Ce$_{2}$GeSi$_{3}$ (space group P-6m2, #187) was studied in PBE, where its atomic volume equals 20 Å^3/atom. HgGeTeO6 (space group P312) was studied in r2SCAN, where its atomic volume equals 12 Å^3/atom. Ba$_{2}$Cu$_{4}$Li$_{5}$ (space group R3m, #160) was studied in r2SCAN, where its atomic volume equals 25 Å^3/atom. Within r2SCAN, C$_{4}$Ti$_{3}$V (space group Pm-3m, #221) is found to have an atomic volume of 10 Å^3/atom. LiLuMg2Si2 (space group P-3m1) was studied in r2SCAN, where its atomic volume equals 19 Å^3/atom. AlCY (space group Cmcm, #63) was studied in r2SCAN, where its atomic volume equals 16 Å^3/atom. Within r²SCAN+rVV10, CaCdSb$_{2}$ (space group P4/nmm, #129) is found to have an atomic volume of 27 Å^3/atom. Within r2SCAN, HfO$_{3}$Ti$_{2}$ (space group P-62m, #189) is found to have an atomic volume of 11 Å^3/atom. Within optB86b-vdW, KSrSF (space group P4/mmm) is found to have an atomic volume of 25 Å^3/atom. Within r2SCAN, γ-N$_{3}$Nb$_{4}$ is found to have an atomic volume of 12 Å^3/atom. HfMo$_{6}$Na$_{8}$O$_{24}$ (space group P2$_{1}$/c, #14) was studied in r2SCAN, where its atomic volume equals 15 Å^3/atom. GeLi$_{2}$Te$_{5}$Zn$_{2}$ (space group C2, #5) was studied in r2SCAN, where its atomic volume equals 30 Å^3/atom. Within r2SCAN, cesium hexafluoroarsenate (CsAsF$_{6}$) (space group R-3, #148) is found to have an atomic volume of 17 Å^3/atom. Within PBEsol, BeH$_{2}$Rh$_{2}$ (space group I4/mmm, #139) is found to have an atomic volume of 8 Å^3/atom. Li3Al2 (space group R-3m) was studied in r²SCAN+rVV10, where its atomic volume equals 16 Å^3/atom. Within r²SCAN+rVV10, AlGaSb$_{2}$ (space group Pmc2$_{1}$, #26) is found to have an atomic volume of 29 Å^3/atom. K$_{2}$SSc$_{2}$Se$_{3}$ (space group R3m, #160) was studied in r²SCAN+rVV10, where its atomic volume equals 25 Å^3/atom. Cu2ZrCl6 (space group P-1) was studied in r²SCAN+D4, where its atomic volume equals 23 Å^3/atom. Cs$_{2}$O$_{6}$Sb$_{3}$Tl (space group C2, #5) was studied in r²SCAN+rVV10, where its atomic volume equals 22 Å^3/atom. AuO$_{4}$VZn (space group I-4, #82) was studied in r2SCAN, where its atomic volume equals 15 Å^3/atom. YAl2Si2 (space group P-3m1) was studied in r²SCAN+rVV10, where its atomic volume equals 20 Å^3/atom. As measured, YAl2Si2 (P-3m1) has a volume of 20.06 Å³/atom (diffraction). lithium aluminate (LiAlO$_{2}$) (space group Pna2$_{1}$, #33) was studied in r2SCAN, where its atomic volume equals 10 Å^3/atom. Experimentally, LiAlO2 (P41212) has a volume of 10.43 Å³/atom (345 K, diffraction). H$_{2}$MoTi$_{2}$ (space group I4/mmm, #139) was studied in r2SCAN, where its atomic volume equals 11 Å^3/atom. Ga$_{3}$LiSr (space group R-3m, #166) was studied in r2SCAN, where its atomic volume equals 22 Å^3/atom.